Benchmark for Nd3Pt7Sb4 (C2/m)

### Volume
| source | value | notes |
|---|---|---|
| experiment | 20.31 Å³/atom | diffraction |
| r²SCAN | 20.9 Å³/atom | calculated |